First-principles data

Calculations on Hg4S3Se in No. 156 with Stillinger-Weber (force field) yield a G_H of 22.69 GPa, a Hill-averaged Young's modulus of 60.86 GPa, a c11 of 96.07 GPa, a c12 of 50.38 GPa, a c13 of 45.44 GPa and a c33 of 100.3 GPa.

With PET-OMat-S (machine-learned potential), we obtain for zinc germanium nitride (ZnGeN2) in No. 166 a G_H of 68.58 GPa, a Hill-averaged Young's modulus of 183.9 GPa, a c11 of 406.5 GPa, a c12 of 113.1 GPa, a c13 of 77.44 GPa and a c33 of 390.7 GPa.

Calculations on AlHf4ScN2 in No. 187 with MACE-MPA-0 (machine-learned potential) yield a G_H of 78.58 GPa, a Hill-averaged Young's modulus of 196.1 GPa, a c11 of 250.9 GPa, a c12 of 71.60 GPa, a c13 of 72.70 GPa and a c33 of 232.3 GPa.

With MACE-MPA-0 (machine-learned potential), we obtain for Ti2ZnCdO6 in No. 146 a G_H of 47.60 GPa, a Hill-averaged Young's modulus of 129.7 GPa, a c11 of 282.3 GPa, a c12 of 142.4 GPa, a c13 of 90.06 GPa and a c33 of 226.2 GPa.

Calculations on CsZr2P2 in I4/mmm with PET-OMat-S (machine-learned potential) yield a G_H of 10.62 GPa, a Hill-averaged Young's modulus of 28.50 GPa, a c11 of 70.10 GPa, a c12 of 57.43 GPa, a c13 of 2.13 GPa and a c33 of 41.13 GPa.

Calculations on open-framework silicon (Si24) in No. 63 with Tersoff (force field) yield a G_H of 36.32 GPa, a Hill-averaged Young's modulus of 95.13 GPa, a relative energy ΔE vs. the lonsdaleite-type polymorph of 197.0 meV atom⁻¹, a Voigt-Reuss-Hill Poisson ratio ν_VRH of 0.310, an empirical-model Hv of 5.484 GPa and a longitudinal acoustic velocity (polycrystalline average) of 7.880 km s⁻¹. As measured, Si (Fd-3m) has a shear modulus of 64 GPa (300 K), a Poisson's ratio of 0.22 (298 K), a Vickers hardness of 12 GPa and a longitudinal speed of sound of 8429 m/s, or 8.429 km/s. As measured, Si (diamond, Fd-3m) has a Young's modulus of 169 GPa (298 K, in the (111) plane).

Calculations on AlGaSb2 in No. 115 with RPBE yield a G_H of 28.60 GPa, a Hill-averaged Young's modulus of 70.45 GPa, a c11 of 86.50 GPa, a c12 of 14.92 GPa and a c13 of 29.98 GPa.

Calculations on Ga3InSb4 in No. 6 with DFT-PBE (remark: doubtful) yield a G_H of 24.07 GPa, a Hill-averaged Young's modulus of 60.66 GPa, a Voigt-Reuss-Hill Poisson ratio ν_VRH of 0.260, an empirical-model Hv of 3.635 GPa, a longitudinal acoustic velocity (polycrystalline average) of 3.731 km s⁻¹ and a transverse sound velocity v_t of the polycrystalline aggregate of 2.125 km s⁻¹.

Calculations on 2H-tungsten disulfide with rVV10 yield a G_H of 39.03 GPa, a Hill-averaged Young's modulus of 96.24 GPa, a c11 of 226.6 GPa, a c12 of 53.18 GPa and a c13 of 12.89 GPa. In experiments on WS2 (P63/mmc), the Young's modulus is 302.4 GPa (monolayer).

Calculations on ZrVH4 in R-3m with MACE-MPA-0 (machine-learned potential) yield a G_H of 47.07 GPa, a Hill-averaged Young's modulus of 127.3 GPa, a c11 of 210.5 GPa, a c12 of 107.8 GPa, a c13 of 110.1 GPa and a c33 of 214.6 GPa.

Calculations on Nb2SrC2 in No. 10 with SevenNet-l3i5 (machine-learned potential) yield a G_H of 20.33 GPa, a Hill-averaged Young's modulus of 57.06 GPa, a Voigt-Reuss-Hill Poisson ratio ν_VRH of 0.404, a longitudinal acoustic velocity (polycrystalline average) of 4.778 km s⁻¹, a transverse sound velocity v_t of the polycrystalline aggregate of 1.921 km s⁻¹ and a Debye temperature from elastic wave velocities of 247.5 K.

Calculations on Pt2WTaTe8 in No. 10 with PET-MAD-S 1.6 (machine-learned potential) yield a G_H of 12.78 GPa, a Hill-averaged Young's modulus of 34.57 GPa, a Voigt-Reuss-Hill Poisson ratio ν_VRH of 0.352, a longitudinal acoustic velocity (polycrystalline average) of 2.502 km s⁻¹, a transverse sound velocity v_t of the polycrystalline aggregate of 1.195 km s⁻¹ and a Debye temperature from elastic wave velocities of 132.6 K.